Computed values

When InGa$_{5}$As$_{6}$ (P31m, #157) (+3% [11-20] uniaxial strain) is calculated with MACE-MPA-0 (machine-learned potential) (remark: without LO-TO splitting), the top optical phonon is 242 cm⁻¹.
When GePtO$_{4}$ (I4$_{1}$md, #109) is calculated with GGA-PBEsol (remark: without LO-TO splitting), the top optical phonon is 818 cm⁻¹.
We ran r2SCAN meta-GGA on MgTe (F-43m, #216) (remark: without LO-TO splitting) and found that its top optical phonon is 239 cm⁻¹. As measured, MgTe (phase not stated) has a zone-centre TO phonon of 235 cm⁻¹ (300 K, Raman spectroscopy).
When SnGe4SiN8 (R3m) is calculated with GGA-PBEsol (remark: without LO-TO splitting), the top optical phonon is 827 cm⁻¹.
When HfAu$_{4}$Al$_{3}$ (P4/mmm, #123) is calculated with PET-OMat-S (machine-learned potential) (remark: without LO-TO splitting), the top optical phonon is 240 cm⁻¹.
We ran GGA-PBEsol on In2AlAs2Sb (I-4m2) (remark: without LO-TO splitting) and found that its top optical phonon is 323 cm⁻¹.
We ran GFN1-xTB (tight binding) on Al$_{3}$PAs$_{2}$ (P3m1, #156) (remark: without LO-TO splitting) and found that its top optical phonon is 408 cm⁻¹.
When TiMo$_{2}$TaSi$_{4}$ (Pmm2, #25) (-1.5% [010] uniaxial strain) is calculated with r2SCAN meta-GGA (remark: without LO-TO splitting), the top optical phonon is 431 cm⁻¹.
When Ti$_{5}$Cr (P4/mmm, #123) is calculated with GGA-PBEsol (remark: without LO-TO splitting), the top optical phonon is 261 cm⁻¹.
When SrCaO$_{2}$ (Pnma, #62) is calculated with r2SCAN+D3(BJ)-ATM (remark: without LO-TO splitting), the top optical phonon is 580 cm⁻¹.
We ran SevenNet-0 (machine-learned potential) on BaRuIn3 (Pm-3m) (remark: without LO-TO splitting) and found that its top optical phonon is 217 cm⁻¹.
We ran GGA-PBEsol on ZrAuGa (F-43m, #216) (remark: without LO-TO splitting) and found that its top optical phonon is 198 cm⁻¹.
We ran PET-OMAD-S (machine-learned potential) on HgPbS$_{2}$ (P-4m2, #115) (at 1.5 GPa) (remark: without LO-TO splitting) and found that its top optical phonon is 257 cm⁻¹.
We ran DFT-LDA on Cu6In2N (Fm-3m) (remark: without LO-TO splitting) and found that its top optical phonon is 417 cm⁻¹.
We ran GGA-PBEsol on NbCoMo4 (Cmmm) (on the lattice of NbWMo4) (remark: without LO-TO splitting) and found that its top optical phonon is 232 cm⁻¹.
When 15R-SiC (R3m, #160) ((11-20)-plane biaxial strain: -0.8%) is calculated with r2SCAN meta-GGA (remark: without LO-TO splitting), the top optical phonon is 963 cm⁻¹. Experiment gives unstrained SiC (15R, R3m) a highest zone-centre phonon of 965 cm⁻¹ (Raman).
We ran r2SCAN meta-GGA on cristobalite-type GeO$_{2}$ (P4$_{1}$2$_{1}$2, #92) (remark: without LO-TO splitting) and found that its top optical phonon is 948 cm⁻¹. Experimentally, GeO2 (rutile, P42/mnm) has a highest zone-centre phonon of 870 cm⁻¹ (single crystal, nonpolarized backscattering Raman).
We ran PET-OMAD-S (machine-learned potential) on Cd$_{4}$SnS$_{3}$Se$_{2}$ (Imm2, #44) (remark: without LO-TO splitting) and found that its top optical phonon is 225 cm⁻¹.
When VCr$_{3}$B$_{2}$ (Fmm2, #42) (+0.8% [001] uniaxial strain) is calculated with GGA-PBEsol (remark: without LO-TO splitting), the top optical phonon is 683 cm⁻¹.
When In$_{6}$P$_{4}$SbAs (Cm, #8) ((010)-plane biaxial strain: +1.5%) is calculated with SevenNet-0 (machine-learned potential) (remark: without LO-TO splitting), the top optical phonon is 295 cm⁻¹.
When CaPtTe (I41md) is calculated with PET-OMat-S (machine-learned potential) (remark: without LO-TO splitting), the top optical phonon is 188 cm⁻¹.
When Zn7S2Se2Te3 (C2/m) (on the lattice of Sn7S2Se2Te3) is calculated with GGA-PBEsol (remark: without LO-TO splitting), the top optical phonon is 355 cm⁻¹.
We ran GGA-PBEsol on SrCu2O3 (Cmmm) (remark: without LO-TO splitting) and found that its top optical phonon is 609 cm⁻¹.
When Mg$_{4}$IrCu (I422, #97) is calculated with GGA-PBEsol (remark: without LO-TO splitting), the top optical phonon is 299 cm⁻¹.
We ran PET-OMAD-S+D3(BJ) (machine-learned potential) on HfNb$_{2}$O$_{7}$ (Pa-3, #205) (remark: without LO-TO splitting) and found that its top optical phonon is 986 cm⁻¹.
When HfMo$_{2}$O$_{8}$ (P-3m1, #164) ((0001)-plane biaxial strain: -2.4%) is calculated with HSE06+D3 (remark: without LO-TO splitting), the top optical phonon is 1078 cm⁻¹.
When ZrRhPdAl (F-43m, #216) is calculated with PET-MAD-S 1.6 (machine-learned potential) (remark: without LO-TO splitting), the top optical phonon is 263 cm⁻¹.
We ran rev-vdW-DF2 on AtCl3 (Cmc21) (remark: without LO-TO splitting) and found that its top optical phonon is 280 cm⁻¹.
When Sc$_{3}$S (Cmcm, #63) is calculated with PET-OMAD-S (machine-learned potential) (remark: without LO-TO splitting), the top optical phonon is 295 cm⁻¹.
When YAsSe$_{4}$ (P-1, #2) (at 0.5 GPa) is calculated with rVV10 (remark: without LO-TO splitting), the top optical phonon is 278 cm⁻¹.
When TaInSeCl$_{4}$ (C2, #5) is calculated with r2SCAN meta-GGA (remark: without LO-TO splitting), the top optical phonon is 357 cm⁻¹.
We ran GGA-PBEsol on Tl$_{2}$H$_{2}$I$_{3}$Br (Fmm2, #42) (biaxially strained by +1% in the (001) plane, cell otherwise fixed) (remark: without LO-TO splitting) and found that its top optical phonon is 1141 cm⁻¹.